DFT results

We ran LDA on LiAuSb (F-43m) and found that its calculated energy band gap is 0.00 eV.
When Pb2HgSn2Te5 (P4mm) is calculated with LDA, the cell volume per atom is 29.8 Å³/atom.
When Sc2GaAlO6 (P-6m2) ((0001) in-plane biaxial strain of -3%) is calculated with HSE06, the calculated energy band gap is 5.40 eV.
When ordered Ta0.25Nb0.75O2 (C2/m) (+2% uniaxial deformation along [100]) is calculated with GGA-PBE, the cell volume per atom is 12.0 Å³/atom.
When Sb4Se3Te3 (C2/m) (at 1.5 GPa) is calculated with PBE+D3(BJ), the cell volume per atom is 28.3 Å³/atom.
We ran GGA-PBE on TmFe2Co2C (Cmm2) and found that its E_form is -0.18 eV atom⁻¹.
We ran GGA-PBEsol on B2PN (P-4m2) (-1.6% biaxial strain in the (001) plane) and found that its lattice constant a is 2.840 Å, its c is 4.165 Å, its theoretical density is 3.292 g/cc, its mean NN distance is 1.712 Å, its distance from nitrogen to the closest atom in its first coordination shell is 1.656 Å and its d_max from N to its first coordination shell is 1.656 Å.
When In4S3Se3 (P2/m) (+1.5% biaxial strain in the (001) plane) is calculated with r2SCAN+D3(BJ), the strain energy Es is 4.558 meV atom⁻¹ and the mean biaxial stress (tension positive) is 1.962 GPa.
When Fe3Co2Ni (P4/mmm) ((100) in-plane biaxial strain of -0.5%) is calculated with EAM (force field), the strain energy Es is 0.177 meV atom⁻¹ and the mean biaxial stress (tension positive) is -0.519 GPa.
We ran SevenNet-l3i5 (machine-learned potential) on Zn2Al2O5 (P6_3/mmc) and found that its min. optical phonon freq. at Γ (imag. as negative) is 39.65 cm⁻¹.
We ran r²SCAN on AgAlS2 (P3m1) (-1% uniaxial strain along [1-100]) and found that its direction-averaged hole mass mh (harmonic mean) is 0.766 m_e, its strain energy Es is 0.649 meV atom⁻¹ and its uniaxial stress (tension positive) is -1.176 GPa.
When β-Ge3N4 (P6_3/m) ((0001) in-plane biaxial strain of -1%) is calculated with PET-OMat-S (machine-learned potential), the cell volume per atom is 12.5 Å³/atom.
We ran r²SCAN on TaReSi (Ima2) and found that its lattice constant a is 6.989 Å, its b is 11.52 Å, its c is 6.674 Å, its theoretical density is 14.66 g/cc, its mean NN distance is 2.527 Å and its distance from rhenium to the closest atom in its first coordination shell is 2.419 Å. Experimentally, it has a = 6.972, b = 11.574, c = 6.657 Å (orthorhombic TiFeSi type, 300 K, powder XRD, on the paper's own axes).
When Sc2Se2Te (I-4m2) is calculated with LDA, the cell volume per atom is 27.2 Å³/atom.
We ran MACE-MPA-0+D3(BJ) (machine-learned potential) on TiSi3O8 (P-6m2) (P-6m2 ordering, 50% unlike pairs) and found that its energy per atom referenced to the P3m1-ordered phase with 50% unlike pairs is 0.645 meV atom⁻¹.
We ran PET-OMat-S (machine-learned potential) on hcp Li (P6_3/mmc) ([11-20], [1-100] shear strain component = +1.8%) and found that its strain energy Es is 0.050 meV atom⁻¹ and its σ_shear is 0.058 GPa.
We ran GGA-PBEsol on Cd3SSe2 (P-3m1) and found that its E_form is -0.48 eV atom⁻¹.
When InHF2 (P4/mmm) is calculated with GGA-PBE, the calculated direct gap Eg,dir is 2.150 eV.
We ran HSE06@PBE on ordered Cd0.5Hg0.5S (Cm) (+1% uniaxial deformation along [100]) and found that its calculated energy band gap is 1.15 eV.
We ran PET-OMat-S+D3(BJ) (machine-learned potential) on Sb4S4BrI3 (Pm) (+0.5% uniaxial deformation along [001]) and found that its cell volume per atom is 28.3 Å³/atom.
When anti-NiAs-type NbN (relaxed from the NiAs structure type) is calculated with PET-MAD-S 1.6 (machine-learned potential), the Hill-averaged shear modulus GH is 217.2 GPa, the VRH Young's modulus is 516.2 GPa, the single-crystal elastic constant C11 is 471.2 GPa, the single-crystal elastic constant C12 is 124.7 GPa, the single-crystal elastic constant C13 is 173.0 GPa and the single-crystal elastic constant C33 is 643.8 GPa. In the lab, NbN (hexagonal epsilon-NbN, P63/mmc) shows a shear modulus of 200.5 GPa (ceramic, 300 K, ultrasonic interferometry). In the lab, NbN (hexagonal) shows a Young's modulus of 480 GPa.
When CaCd2AsBi (P3m1) is calculated with PET-OMAD-S (machine-learned potential), the single-crystal elastic constant C44 is 13.69 GPa.
When GeZnO2 (P-4m2) is calculated with revTPSS (remark: doubtful: it includes the strain energy of another functional's geometry), the E_form is -0.94 eV atom⁻¹.
We ran GGA-PBEsol on Ba3O2S (I4/mmm) (remark: doubtful) and found that its direction-averaged hole mass mh (harmonic mean) is 0.843 m_e.
When Mg2ZrSnO6 (Fm-3m) is calculated with rSCAN, the electron effective mass m* is 0.31 m_e.
We ran revPBE on Ag4OS (P-43m) and found that its calculated energy band gap is 0.90 eV.
We ran SevenNet-l3i5 (machine-learned potential) on AuAgSn8 (C222) (-1.5% biaxial strain in the (001) plane) and found that its cell volume per atom is 26.2 Å³/atom.
When GaAlBN3 (P3m1) is calculated with GGA-PBE, the direction-averaged hole mass mh (harmonic mean) is 0.571 m_e.
We ran PET-OMAD-S (machine-learned potential) on SnSi4Ge5 (R3m) (remark: without LO-TO splitting) and found that its highest phonon wavenumber at q = 0 (without LO–TO splitting) is 392 cm⁻¹.
When Ti3Si3N8 (P-6) is calculated with PET-OMAD-S+D3(BJ) (machine-learned potential) (remark: without LO-TO splitting), the highest phonon wavenumber at q = 0 (without LO–TO splitting) is 966 cm⁻¹.
When ScInAlN3 (Imm2) (+2.4% uniaxial strain along [001]) is calculated with GGA-PBEsol, the direction-averaged hole mass mh (harmonic mean) is 0.514 m_e, the strain energy Es is 6.142 meV atom⁻¹ and the uniaxial stress (tension positive) is 7.773 GPa.
When BaPbSn2O6 (Amm2) ((001) in-plane biaxial strain of +0.5%) is calculated with PET-OMAD-S+D3(BJ) (machine-learned potential), the strain energy Es is 0.639 meV atom⁻¹ and the mean biaxial stress (tension positive) is 1.479 GPa.